First-principles data

AuCuSb (F$\bar{4}$3m, No. 216) / hybrid DFT (HSE06) / calculated electronic band gap: 0.0 eV
CuBiS$_2$ (R$\bar{3}$m, No. 166) / DFT (PBEsol) / E$_{form}$: -0.2 eV per atom; vs measured: CuBiS2 (Pnma): formation enthalpy = -138.2 kJ/mol, or -0.3581 eV/atom (298 K, EMF)
rhombohedral elemental selenium (R$\bar{3}$, No. 148) / vdW-DF3-opt2 / electron effective mass m*: 0.27 m₀
InAl4As4Sb (I-4m2), at 2 GPa / DFT (PBEsol) / energy at which optical absorption first reaches 10 per micrometre: 2.195 eV / 589 nm reflectivity: 37.33 % / real refractive index (589 nm): 4.105 / optical constant k at λ = 589 nm: 0.375 / real refractive index (193 nm): 1.007 / optical constant k at λ = 193 nm: 2.458
tungsten hemiboride (I4/mcm, No. 140), [001] axis strained by -2.25%, remaining dimensions unchanged / hybrid DFT (HSE06) / DOS near E$_F$ (about ±0.2 eV): 0.444 states/eV per atom / strain energy per atom: 12.20 meV/atom / σ (uniaxial, tension positive): -14.65 GPa
Hf$_4$Fe$_3$Pt (Pmmm, No. 47) / DFT (r2SCAN) / magnetic moment per atom: 0.2 μ_B/atom
HfAu$_5$Zn$_4$ (P4/mmm, No. 123), (001)-plane biaxial strain: +1% / DFT (PBEsol) / DOS near E$_F$ (about ±0.2 eV): 0.389 states/eV per atom / ⟨σ$_∥$⟩ (tension positive): 0.894 GPa
Cs$_4$Au$_2$PBi (Amm2, No. 38) / MS0 / m$_h$* (harmonic average over directions): 1.051 m₀ / median ħω of optical transitions: 3.338 eV
TbYIn2Al4 (P4/mmm) / DFT (PBEsol) / V/N: 20 Å^3/atom
Ag1 K1 Mn1 Te2 (#119) / hybrid DFT (HSE06) / largest local magnetic moment (spin contribution): 4.377 μB
CSe (Pnma, No. 62), external pressure of 0.5 GPa / HSE06+D3 / energy at which optical absorption first reaches 10 per micrometre: 4.050 eV / 589 nm reflectivity: 10.87 % / real refractive index (589 nm): 1.984 / optical constant k at λ = 589 nm: 0.000 / real refractive index (193 nm): 1.044 / optical constant k at λ = 193 nm: 1.227
Rb$_2$CaMgSb$_2$ (I4mm, No. 107) / PET-MAD-S 1.6 (machine-learned potential) / E$_{form}$: -0.9 eV per atom
double perovskite strontium aluminum niobate, (001)-plane biaxial strain: -3% / M06-2X / calculated direct gap E$_g$,dir: 7.904 eV
UZnGa (P63/mmc) / TM / V/N: 18 Å^3/atom
PbHfS$_3$ (Pm$\bar{3}$m, No. 221) / MS2 / E$_{form}$: -1.0 eV per atom
ReFe$_2$Al (F$\bar{4}$3m, No. 216) / DFT (LDA) / V/N: 12 Å^3/atom
SbIn3Se6 (P21/m) / SevenNet-l3i5+D3(BJ) (machine-learned potential) (remark: without LO-TO splitting) / highest Γ-point phonon frequency: 215 cm⁻¹
WInO$_4$ (P$\bar{3}$m1, No. 164) / PET-OMat-S (machine-learned potential) / Voigt–Reuss–Hill shear modulus: 13.58 GPa / Young's modulus (Voigt–Reuss–Hill average): 35.40 GPa / elastic stiffness coefficient c$_{11}$: 78.54 GPa / elastic stiffness coefficient c$_{12}$: 39.15 GPa / elastic stiffness coefficient c$_{13}$: 14.08 GPa / elastic stiffness coefficient c$_{33}$: 27.73 GPa
V$_4$AlB$_5$ (Amm2, No. 38), external pressure of 3 GPa / DFT (r2SCAN) / calculated electronic band gap: 0.0 eV
VHf$_3$S$_4$Te$_4$ (P3m1, No. 156), applied [11$\bar{2}$0]–[0001] shear of +2.4% / rVV10 / magnetic moment per atom: 0.1 μ_B/atom
CaInVF6 (P312) / DFT (r2SCAN) / calculated electronic band gap: 1.0 eV
C40 titanium disilicide, (10$\bar{1}$0)-plane biaxial strain: +2% / DFT (r2SCAN) / unit cell dimension c: 6.693 angstrom / mass density: 3.979 g cm⁻³ / nearest-neighbor distance averaged over all atoms: 2.606 angstrom / shortest Si–neighbor distance in the first coordination shell: 2.594 angstrom / distance from silicon to the furthest atom in its first coordination sphere: 2.811 angstrom / ε$_⊥$ (normal to the (10$\bar{1}$0) plane): -0.489 %; vs measured: TiSi2 (P6422): a = 4.71, c = 6.53 Å (film, convergent-beam electron diffraction with pattern matching); unstrained TiSi2 (orthorhombic, Fddd): density = 4150 kg/m³
silicon tetrahydride (I$\bar{4}$3m, No. 217) / rVV10 / m$_h$* (harmonic average over directions): 1.225 m₀
AgCd$_2$GaSe$_4$ (Cm, No. 8) / hybrid DFT (HSE06) / calculated electronic band gap: 0.7 eV; vs measured: AgCd2GaSe4 (phase not stated): band gap = 1.74 eV (77 K, approximate value)